{"formula": "MgSnO2", "sg": "No. 74", "case": "+1% (001) biaxial strain", "xc": "vdW-DF-C09", "calculated bandgap energy [eV]": 1.52}
{"formula": "chalcopyrite CuGaSe2", "sg": "I-42d", "case": "+1% uniaxial strain along [001], other dimensions held", "xc": "HSE06", "calculated bandgap energy [eV]": 1.32, "expt.": "unstrained CuGaSe2 (chalcopyrite, I-42d): band gap 1.68 eV"}
{"formula": "demicheleite-(Br) (BiSBr)", "sg": "Pnma", "xc": "PBE+D4", "calculated bandgap energy [eV]": 1.86, "expt.": "optical gap 1.96 eV (optical absorption)"}
{"formula": "SnHfO4", "sg": "P-421m", "case": "-3% uniaxial strain along [110]", "xc": "r2SCAN", "calculated bandgap energy [eV]": 3.48}
{"formula": "h-boron nitride", "case": "under uniaxial strain of -1% in the [1-100] direction", "xc": "r2SCAN", "remark": "doubtful: the cell may not be fully relaxed", "calculated bandgap energy [eV]": 4.13, "expt.": "unstrained BN (hexagonal, P63/mmc): band gap 6.0 eV"}
{"formula": "ordered Ge0.25Si0.75O2", "sg": "No. 156", "xc": "HSE06@PBE", "calculated bandgap energy [eV]": 6.66}
{"formula": "magnesium silicon arsenide", "sg": "No. 33", "xc": "HSE06@PBE", "calculated bandgap energy [eV]": 2.01, "expt.": "MgSiAs2 (I-42d): band gap 1.83 eV"}
{"formula": "Bi3SbS3Te3", "sg": "R3m", "xc": "LDA", "calculated bandgap energy [eV]": 0.45}
{"formula": "GeZnO2", "sg": "No. 99", "xc": "PBE0@PBE", "calculated bandgap energy [eV]": 2.87}
{"formula": "CaCu5-type Cu5Y", "xc": "PBE", "calculated bandgap energy [eV]": 0.00}
{"formula": "Pb2Sn2SSe3", "sg": "No. 6", "xc": "HSE06@PBE", "calculated bandgap energy [eV]": 1.09}
{"formula": "ordered Ga0.5Al1.5O3", "sg": "No. 148", "xc": "PBE", "calculated bandgap energy [eV]": 4.55, "expt.": "Ga0.5Al1.5O3 (alloy, R-3c): band gap 7.88 eV (film, XPS energy-loss onset)"}
{"formula": "Fe4SrRbAs4", "sg": "No. 12", "case": "lattice parameters set to KSrFe4As4 values", "xc": "rSCAN", "calculated bandgap energy [eV]": 0.00, "expt.": "unstrained Fe4SrRbAs4 (1144, P4/mmm): band gap 0 eV (a metal, no gap)"}
{"formula": "SnGeSeTe", "sg": "Pmn21", "xc": "HSE06@PBE", "calculated bandgap energy [eV]": 0.58}
{"formula": "Ga3AlN4", "sg": "P-43m", "case": "+1% uniaxial strain along [111], other dimensions held", "xc": "HSE06@PBE", "calculated bandgap energy [eV]": 3.29, "expt.": "Al0.25Ga0.75N (alloy, amorphous): optical gap 4.1 eV (film, from transmission cutoff near 300 nm, UV-visible transmission)"}
{"formula": "SnSi5", "sg": "No. 11", "case": "+2% (001) biaxial strain", "xc": "r²SCAN+rVV10", "calculated bandgap energy [eV]": 0.45}
{"formula": "potassium hexafluorosilicate", "sg": "No. 225", "case": "+0.5% (111) biaxial strain", "xc": "HSE06@PBE", "calculated bandgap energy [eV]": 10.41, "expt.": "unstrained K2SiF6 (Fm-3m): optical gap 9.6 eV (powder, 7.3 K, exciton peak in synchrotron VUV luminescence excitation spectrum)"}
{"formula": "ScAsSe2Te", "case": "sheet, on the lattice of ScSbSe2Te", "xc": "HSE06", "calculated bandgap energy [eV]": 0.59}
{"formula": "AgCs2AsBr6", "sg": "No. 123", "xc": "WC", "calculated bandgap energy [eV]": 0.00}
{"formula": "LuYO3", "sg": "P3m1", "case": "+2% biaxial strain in the (0001) plane", "xc": "HSE06", "calculated bandgap energy [eV]": 5.81}
{"formula": "In2GeSiO7", "sg": "Cm", "case": "+0.75% uniaxial strain along [100]", "xc": "PBE0@PBE", "calculated bandgap energy [eV]": 4.98}
{"formula": "K3BaSe2Cl", "sg": "P4/mmm", "xc": "rev-vdW-DF2", "calculated bandgap energy [eV]": 0.65}
{"formula": "AlCl3", "sg": "C2/m", "xc": "PBE+D3(BJ)", "calculated bandgap energy [eV]": 5.13}
{"formula": "Sn2SSe", "case": "sheet", "xc": "PBEsol", "calculated bandgap energy [eV]": 0.96}